First-principles data

Crystal  Space group  Theory  Average volume per atom [Å³ per atom]  experiment
LuMo6Se8  R-3  DFT (r2SCAN)  20.4  -
PbTiO3  P4mm  DFT-LDA  12.1  volume 12.66 Å³/atom (90 K, diffraction)
trigonal Ce1 Na2 P2  P-3m1, No. 164  DFT (r2SCAN)  23.8  -
monoclinic Cr1 K1 O6 Sb1  P21/m, No. 11  DFT (r2SCAN)  16.9  -
hexagonal Na1 S2 Ta1  P63mc, No. 186  DFT (r2SCAN)  17.7  -
rhombohedral H1 I1 Lu1  R-3m, No. 166  r²SCAN+rVV10  21.6  -
trigonal Au1 Sb1 Te1  P-3m1, No. 164  r²SCAN+rVV10  25.2  -
tetragonal Al5 Co1 Sc1  P4/mmm, No. 123  DFT (r2SCAN)  15.9  -
trigonal Cl2 Sr2 Te1  P-3m1, No. 164  r²SCAN+rVV10  31.6  -
orthorhombic Li2 Mg1 Sn1 Te4  Pmn21, No. 31  r²SCAN+rVV10  32.6  -
MoAl3  Immm  DFT (r2SCAN)  15.0  MoAl3 (Cm): volume 15.11 Å³/atom (diffraction)
hexagonal As3 Pd1 Rb1 Th2  P-6m2, No. 187  r²SCAN+rVV10  28.2  -